compound; space group; system; theory; volume [Å³ per atom]; lab value
V₄CN₃; Pm3̄m; at 7.5 GPa; PET-OMat-S (machine-learned potential); 9; -
In₃GaTe₂Se₂; C2; -; LAK; 34; -
eta-AuSn4; Ccce; -1.5% biaxial strain in the (001) plane; PBE; 26; unstrained AuSn4 (Aea2): volume 24.84 Å³/atom (diffraction)
Ta₂WSi₆; C222; -; PBE; 14; -